Sr-Ca-Pt-Ga compound SrCaPt6Ga4 (P6/mmm, No. 191) by r2SCAN-L -> volume 18.4 Å3/atom
CsPdAu3C6N6 (P312) by PBEsol -> volume 20.6 Å3/atom
Mn2Hg2S3Te (Pmmm, No. 47) by PBEsol (remark: not the ground state) -> volume 20.7 Å3/atom
PbSnO3 (I4/mcm) by PET-MAD-S 1.6 (machine-learned potential) -> volume 13.5 Å3/atom; vs experiment: PbSnO3 (Fd-3m): volume = 15.39 Å³/atom (diffraction)
Al3As2Sb (Immm, No. 71) by PBEsol -> volume 19.7 Å3/atom
cadmium tantalum nitride (Cd2TaN3) (C2/m, No. 12) by HSE06 -> volume 12.5 Å3/atom
CaCo2Sn2 (I4/mmm) by PBEsol -> volume 19.3 Å3/atom
Y-Lu-Bi compound YLuBi2 (P4/mmm, No. 123) by HSE06 -> volume 30.7 Å3/atom
Co-Ru-Sn compound CoRu5Sn6 (C2/m, No. 12) by PBEsol -> volume 18.9 Å3/atom
Sr-Au-In compound SrAu4In2 (I4/mmm, No. 139) by r2SCAN -> volume 21.5 Å3/atom
Ga3Al5PAs7 (Pm, No. 6) by PBEsol -> volume 22.5 Å3/atom
hafnium ruthenium germanide (HfRuGe) (Pnma, No. 62) by SevenNet-l3i5 (machine-learned potential) -> volume 16.7 Å3/atom
TiTaCo6 (Fm-3m) by LDA -> volume 11.0 Å3/atom
Mg4Zn3CdS8 (C2) by LDA -> volume 21.3 Å3/atom
C4H4O2 (P21, No. 4) by r2SCAN+D3(BJ) -> volume 9.8 Å3/atom; vs experiment: volume = 10.46 Å³/atom (154 K, diffraction)
Sc4SiS4 (Cc, No. 9) by PET-OMat-S (machine-learned potential) -> volume 19.6 Å3/atom
Ca6Al2O (Fm-3m) by SevenNet-l3i5 (machine-learned potential) -> volume 26.1 Å3/atom
calcium titanium chloride (CaTiCl5) (C2/c, No. 15) by MACE-MPA-0 (machine-learned potential) -> volume 27.1 Å3/atom
ruthenium cobalt silicide (Ru6CoSi7) (P4/mmm, No. 123) by r2SCAN -> volume 12.1 Å3/atom
PbFBr (Cmcm, No. 63), started as P21/m by r2SCAN+rVV10 -> volume 26.5 Å3/atom; vs experiment: PbFBr (P4/nmm): volume = 22.10 Å³/atom (diffraction)
Ta-V compound Ta7V (Pmmm, No. 47), -1.6% biaxial strain in the (100) plane by PBEsol -> volume 16.9 Å3/atom
ordered W0.25Mo0.75N (C2/m, No. 12), +2% uniaxial strain along [001] by PBEsol -> volume 9.9 Å3/atom
NbCo4Ti5 (P4/mmm) by r2SCAN -> volume 14.2 Å3/atom
InGaAl10N10As2 (P1), +1% uniaxial strain along [100] by MACE-MPA-0 (machine-learned potential) -> volume 12.8 Å3/atom
calcium lithium phosphide (CaLiP) (P63/mmc, No. 194) by PET-OMat-S (machine-learned potential) -> volume 19.3 Å3/atom
Ir2Ni2GeSi (P4mm) by MACE-MPA-0 (machine-learned potential) -> volume 12.8 Å3/atom
Hf-Ga compound Hf3Ga2 (P4/mbm, No. 127), +1% biaxial strain in the (001) plane by r2SCAN+SOC -> volume 19.1 Å3/atom
Ag3Sn (Fm-3m) by r2SCAN-L -> volume 19.5 Å3/atom; vs experiment: Ag3Sn (Pmmn): volume = 18.49 Å³/atom (diffraction)
Cu-Mo-Fe-Pt compound CuMoFe2Pt4 (P4/mmm, No. 123), -0.75% biaxial strain in the (001) plane by PBEsol -> volume 13.6 Å3/atom
FeGe2SeTe2 (Immm, No. 71) by PBEsol (remark: not the ground state) -> volume 22.4 Å3/atom
ordered Si0.75Ge0.25C (Amm2, No. 38), at 3 GPa by r2SCAN0 -> volume 10.9 Å3/atom
Zn2GeTe4 (I-42m, No. 121) by LDA -> volume 29.2 Å3/atom